Simulation summary

Measurements on Mo (Im-3m) at ambient pressure find a volume of 15.58 Å³/atom (diffraction). PET-OMAD-S (machine-learned potential) predicts that body-centered cubic Mo (at 2.5 GPa) has a volume of 15 Å^3/atom.
HSE06@PBE predicts that GeC [R-3m] (+1.2% uniaxial strain along [0001]) has a calculated energy band gap of 1.0 eV.
In the lab, unstrained Sb (R-3m) shows a volume of 30.21 Å³/atom (299 K, diffraction). optB88-vdW predicts that rhombohedral Sb [R-3m] (+2% biaxial strain in the (0001) plane) has a volume of 33 Å^3/atom.
DFT (PBEsol) gives AuTa [P4/mmm] a compression modulus of 220 GPa.
Experimentally, unstrained GaAs (F-43m) has a hole mass of 0.45 m_e (valence band mass) and a Young's modulus of 124 GPa. Experimentally, unstrained GaAs (zincblende, F-43m) has a shear modulus of 48.8 GPa (isotropic polycrystal average). DFT (PBEsol) gives cubic GaAs (-4.5% biaxial strain in the (111) plane) a directional harmonic mean hole mass ⟨1/m_h*⟩⁻¹ of 0.093 m0, a shear modulus (VRH average) of 44.60 GPa, a polycrystalline Young's modulus (Hill) of 115.4 GPa, an E_strain of 52.59 meV atom⁻¹ and an average in-plane stress (tensile positive) of -8.576 GPa.
PET-OMat-S (machine-learned potential) gives AgCuAl [P3m1] a lowest ω_opt(Γ) (< 0 if imaginary) of 86.59 cm^-1.
WC predicts that AlB2-type HfB2 [P6/mmm] has a density of states within about 0.4 eV of the Fermi energy of 0.093 states/eV per atom.
Experiment gives ZrGeO4 (I41/a) a = 4.87, c = 10.57 Å (scheelite type). DFT (PBEsol) predicts that scheelite-type ZrGeO4 has a unit-cell parameter a of 4.869 Å, a lattice constant c of 10.54 Å, a D_calc of 6.061 g/cm3 and an avg. NN distance r_NN of 1.840 Å.
PBE+D4+U gives CdInAlO4 [R3m] a calculated energy band gap of 1.0 eV.
AM05 predicts that B2 YZn [Pm-3m] (-1% biaxial strain in the (001) plane) has a density of states within about 0.2 eV of the Fermi energy of 1.127 states/eV per atom, an average v_F of 2.914 10⁵ m/s, an E_strain of 1.572 meV atom⁻¹ and an average in-plane stress (tensile positive) of -0.935 GPa.
DFT (LDA) gives ordered Mg0.25Zn0.75O [Pm-3m] a volume of 9 Å^3/atom.
DFT (r2SCAN) gives LaPd2Ge2 [I4/mmm] a density of states within about 0.2 eV of the Fermi energy of 0.507 states/eV per atom.